First-principles data

When dhcp La is calculated with GGA-PBEsol, the isotropic shear modulus is 18.3 GPa, the orientation-averaged Young's modulus is 45.0 GPa, the ν (polycrystalline) is 0.225, the elastic stiffness coefficient c11 is 54.6 GPa, the elastic stiffness coefficient c12 is 18.8 GPa and the elastic stiffness coefficient c13 is 9.6 GPa. Measurements on it find a shear modulus of 14.9 GPa (dhcp), a Young's modulus of 38.4 GPa (low reliability) and a Poisson's ratio of 0.29 (polycrystal, 298 K).

When Re2C (P63/mmc) is calculated with revPBE+D3, the B_0 is 428 GPa. Experiment gives it a bulk modulus of 375 GPa (single crystal, single-crystal XRD under compression).